Crystal	Symmetry	System	Functional	Remark	Result	experiment
RhPtNiGa	F-43m	-	N12	doubtful: it includes the strain energy of another functional's geometry	formation energy -0.5 eV/atom	-
PtRh2Ru7	P-6m2, hexagonal	-	r2SCAN meta-GGA	-	formation energy 0.0 eV/atom	-
ordered YSc1.5In0.5N3	C2, monoclinic	-	HLE17	-	theoretical largest energy gap near the Fermi level 1.163 eV; theoretical HOMO-LUMO energy gap ΔEHL 1.163 eV	-
ZrSiO4	I41/amd, tetragonal	Zr-site Li (Li_Zr), substituted fraction x = 1/6	DFT-LDA	-	total spin magnetic moment of the cell 2.993 μ_B; highest spin magnetic moment among all atomic sites 0.244 μ_B	-
CuLaMg	P-62m, hexagonal	(10-10) surface plane, 13.2-Å-thick slab	DFT (PBEsol)	-	electronic density of states near the Fermi level (within about 0.2 eV) 1.069 states/eV per atom	-
AlCuI4	I-4, tetragonal	-	HSE06 hybrid DFT	-	lattice constant a 6.535 Å; unit cell dimension c 11.33 Å	-
Ba2YPdO6	Fm-3m	neutral Pd vacancy, 40-atom cell, from the pure elements	vdW-DF2	doubtful: it includes the strain energy of another functional's geometry	ΔEf 7.7 eV	-
Co2Fe3Mn2	-	(110)-oriented slab, thickness ≈ 11 Å, indices referred to the ordered cell, Pt substituted for the outermost Co	WC	-	magnetization M 1.8 μ_B/atom	-
perovskite CrInO3	-	(001) surface plane, 7.7-Å-thick slab	LDA+U	not the ground state	magnetization M 0.6 μ_B/atom	-
Ir8In	I4/mmm	-	DFT (PBEsol)	-	electronic density of states near the Fermi level (within about 0.2 eV) 1.157 states/eV per atom; Hill shear modulus 159.3 GPa; VRH-averaged elastic modulus E 410.4 GPa; stiffness matrix element C11 529.2 GPa; stiffness matrix element C12 210.5 GPa; stiffness matrix element C13 223.9 GPa	-
Sn7Pd4Sr3	P-1, triclinic	Pd-site Au (Au_Pd) (5-fold site), substituted fraction x = 1/8	PET-OMat-S (machine-learned potential)	-	energy of substitution 0.4 eV	-
chalcopyrite MgSiAs2	-	Mg-site Pb (Pb_Mg), substituted fraction x = 1/10	HSE06 hybrid DFT	-	theoretical largest energy gap near the Fermi level 0.725 eV; theoretical HOMO-LUMO energy gap ΔEHL 0.690 eV	undoped MgSiAs2 (I-42d): band gap 1.83 eV
Ti5ZnGa2	I4/mmm	(100) surface, 9.9 Å film	DFT (PBEsol)	-	electronic density of states near the Fermi level (within about 0.2 eV) 1.175 states/eV per atom	-
VNbCa3O8	Cm, monoclinic	-	DFT (PBEsol)	doubtful: the cell and its end members may not have kept one structure	mixing enthalpy with respect to C2/m Ca3V2O8 and C2/m Ca3Nb2O8 11.14 meV/atom	-
MnV2Zr	Immm, orthorhombic	-	r2SCAN meta-GGA	-	theoretical Eg 0.0 eV	-
AsP	P21/m, monoclinic	free-standing 2D crystal, 3 monolayers	HSE06+D3(BJ)	-	electron affinity χ 4.2 eV	-
ordered Cd0.75Zn0.25S0.5Se0.5	Cmm2, orthorhombic	Se-site Sb (Sb_Se), substituted fraction x = 1/8	optPBE-vdW	doubtful: it includes the strain energy of another functional's geometry	energy of substitution 2.3 eV	-
Pb4CdS5	Immm	neutral Pb vacancy (site 2 of 2), 30-atom cell	MS0	-	theoretical largest energy gap near the Fermi level 1.149 eV; theoretical HOMO-LUMO energy gap ΔEHL 0.000 eV	-
SnCsSe3	P-1, triclinic	(100) surface plane, 11.8-Å-thick slab	HSE06 hybrid DFT	-	VBM depth below vacuum 5.7 eV	-
In6Pd	P4/mmm, tetragonal	neutral Pd antisite on the In site (Pd_In) (site 3 of 3), periodic cell with 28 atoms	DFT (PBEsol)	-	electronic density of states near the Fermi level (within about 0.4 eV) 0.421 states/eV per atom	-
Sc3CoCu2	Cmmm	-	DFT (PBEsol)	-	lattice constant a 4.522 Å; length of lattice vector b 13.44 Å; unit cell dimension c 3.132 Å	-
Ti2C	P-3m1, trigonal	(11-20) surface plane, 9.1-Å-thick slab	r2SCAN+rVV10	-	theoretical Eg 0.0 eV	-
MoW5V6	Immm, orthorhombic	(001) surface plane, 6.4-Å-thick slab	DFT (PBEsol)	-	electron work function 4.9 eV	-
B1 CdSe	-	Se-site I (I_Se), substituted fraction x = 1/16	r2SCAN meta-GGA	-	energy of substitution 0.2 eV	-
IrNaRbF6	P312, trigonal	neutral interstitial Li (Li_i), periodic cell with 27 atoms	r2SCAN meta-GGA	-	max. displacement of host atoms 0.321 Å	-
SnLa4Sb2	I-42d, tetragonal	neutral Sb vacancy (V_Sb), periodic cell with 28 atoms	DFT (PBEsol)	-	electronic density of states near the Fermi level (within about 0.4 eV) 0.982 states/eV per atom	-
ordered In1.5Al0.5NP	Pmm2, orthorhombic	neutral In vacancy (V_In) (site 2 of 2), pure-element reservoirs, 32-atom supercell	DFT (PBEsol)	-	ΔEf 3.9 eV	-
Co8Ta	I4/mmm, tetragonal	(101) surface plane, 9.6-Å-thick slab	DFT-LDA	doubtful: it includes the strain energy of another functional's geometry	E_surf 3.5 J/m^2	-
Zn2SiO4	I-42m, tetragonal	(100) surface plane, 11.8-Å-thick slab	SCAN	-	electron affinity χ 5.2 eV	-
PdMg5	P4/mmm, tetragonal	(110) surface plane, 9.1-Å-thick slab	SG4	doubtful	electronic density of states near the Fermi level (within about 0.2 eV) 0.398 states/eV per atom	-
Ge6SSe3Te2	P3m1, trigonal	neutral Ge vacancy (V_Ge) (site 6 of 6), pure-element reservoirs, 36-atom supercell	MACE-MPA-0 (machine-learned potential)	-	ΔEf -0.1 eV	-
CuNaF3	Pnma, orthorhombic	(100) surface plane, 5.6-Å-thick slab	DFT (PBEsol)	doubtful: two programs disagree under PBEsol	magnetization M 0.2 μ_B/atom	-